First-principles data

Calculations on Y₃LuNi₄Sb₄ in P4̄3m, no. 215 with r²SCAN+rVV10 yield an E_form of -1.00 eV/atom.

With TM, we obtain for half-Heusler TiPtSn in F-43m a volume of 19.5 Å^3/atom. Experimentally, it has a volume of 19.48 Å³/atom (diffraction).

With PET-MAD-S 1.6 (machine-learned potential), we obtain for In₃GaSb₂As₂ in P3m1, no. 156 (remark: without LO-TO splitting) a top zone-centre optical mode of 240 1/cm.

Calculations on NiAs-type baria in P6₃/mmc, no. 194 ((112̄0) in-plane biaxial strain of -2%) with r2SCAN yield a volume of 20.1 Å^3/atom.

Calculations on Ag₂In₂SeS₃ in C2, no. 5 ((001) in-plane biaxial strain of +0.5%) with HSE12 yield a calculated E_gap of 1.73 eV.

Calculations on NbVRh₂Pt₂Zn₂ in C222, no. 21 with HSE06 yield an E_form of -0.73 eV/atom.

With HSE06, we obtain for Ca₂GdO₃ in P3̄m1, no. 164 (remark: not the ground state) a DOS near E_F (about ±0.2 eV) of 0.141 states/eV per atom, an electron spin polarization in an energy window around E_F of -0.13 % and a largest local magnetic moment (spin contribution) of 7.066 μB.

Calculations on Ca3Cd2Cu2As4 in P-3m1 with GAM (remark: without LO-TO splitting) yield a top zone-centre optical mode of 202 1/cm.

With r²SCAN-L, we obtain for CuAl₇ in P4/mmm, no. 123 a volume of 15.1 Å^3/atom.

With optB88-vdW, we obtain for chalcopyrite zinc tin nitride (remark: without LO-TO splitting) a top zone-centre optical mode of 587 1/cm.

With PBEsol, we obtain for K₂FeGeTe₄ in I4̄2m, no. 121 (+0.5% strain applied along the [001] axis) (remark: without LO-TO splitting) a top zone-centre optical mode of 242 1/cm.

With PBEsol, we obtain for BaHfAs₂O₈ in C2/m, no. 12 a polycrystalline shear modulus in the Voigt-Reuss-Hill approximation of 32.86 GPa, a Young's modulus E in the Hill approximation of 81.57 GPa, a Voigt-Reuss-Hill Poisson ratio ν_VRH of 0.241, a longitudinal acoustic velocity (polycrystalline average) of 4.300 km/s and a v_t (polycrystal) of 2.512 km/s.

Calculations on LaTi₂PdAu in I4mm, no. 107 (in the LaTi₂PdRh lattice) with HSE06 yield a DOS near E_F (about ±0.2 eV) of 0.635 states/eV per atom.

With r2SCAN, we obtain for Ba₂CaB₂O₆ in C2/m, no. 12 a volume of 13.8 Å^3/atom. When it is measured, the volume is 13.76 Å³/atom (diffraction).

Calculations on Ga₃AlBP₅ in R3m, no. 160 with vdW-DF3-opt1 yield a CBM effective mass of 0.22 mₑ.

Calculations on In₅PAs₄ in I4̄m2, no. 119 ((001) in-plane biaxial strain of +1.2%) with PBEsol yield a volume of 27.9 Å^3/atom.

Calculations on K2Mg3SiP4 in C222 with PET-OMat-S (machine-learned potential) (remark: without LO-TO splitting) yield a top zone-centre optical mode of 415 1/cm.

Calculations on CdGeBr₆ in R3̄, no. 148 with r2SCAN yield a calculated E_gap of 0.94 eV.

Calculations on InGaV₂O₈ in C2/m, no. 12 with PBEsol+U yield a CBM effective mass of 2.92 mₑ.

Calculations on MgMoCl₆ in R3̄, no. 148 with r2SCAN yield an E_form of -1.45 eV/atom.

Calculations on Ba₂MgInZn₂Ga₄ in C222, no. 21 ((001) in-plane biaxial strain of -0.5%) with PBEsol yield a strain-induced change in total energy of 0.378 meV/atom and an average in-plane stress (tensile positive) of -0.516 GPa.

Calculations on CuPb₂As₃ in Cc, no. 9 with PET-MAD-S 1.6 (machine-learned potential) yield a volume of 27.5 Å^3/atom.

With PBEsol, we obtain for ScZr₄In in Cmmm, no. 65 a DOS near E_F (about ±0.2 eV) of 1.185 states/eV per atom, a polycrystalline shear modulus in the Voigt-Reuss-Hill approximation of 32.66 GPa, a Young's modulus E in the Hill approximation of 87.19 GPa, a Voigt-Reuss-Hill Poisson ratio ν_VRH of 0.335, a longitudinal acoustic velocity (polycrystalline average) of 4.465 km/s and a v_t (polycrystal) of 2.225 km/s.

With PBEsol, we obtain for Zn7Al in P-6m2 a volume of 14.6 Å^3/atom.

With optB88-vdW, we obtain for Mg₄HgS₂Se₃ in R3m, no. 160 a CBM effective mass of 0.14 mₑ.

With OFR2, we obtain for Zr₅MoC₂N₄ in P6̄m2, no. 187 a volume of 11.9 Å^3/atom.

With PBEsol0, we obtain for HfSSe in P3m1, no. 156 (pressure: 8 GPa) a calculated direct gap E_g,dir of 2.307 eV.

With MACE-MPA-0 (machine-learned potential), we obtain for rock-salt ZrN in Fm-3m (+6.75% shear strain between [001] and [110]) a frequency of the lowest Γ-point optical mode (negative values denote imaginary frequencies) of 404.3 1/cm.

Calculations on YSc₂In₃Te₆ in C2/m, no. 12 with mTASK yield a calculated E_gap of 0.31 eV.

Calculations on Mn3V2O8 in P-1 (on the lattice of Zn3V2O8) with PBEsol yield a frequency of the lowest Γ-point optical mode (negative values denote imaginary frequencies) of -52.80 1/cm.

With HSE06, we obtain for LuScNb₂O₈ in I4̄m2, no. 119 (in the LuScV₂O₈ lattice) a frequency of the lowest Γ-point optical mode (negative values denote imaginary frequencies) of -84.34 1/cm.

With LDA, we obtain for Cd₂SnPbPSb₃ in P1, no. 1 an E_form of 0.04 eV/atom.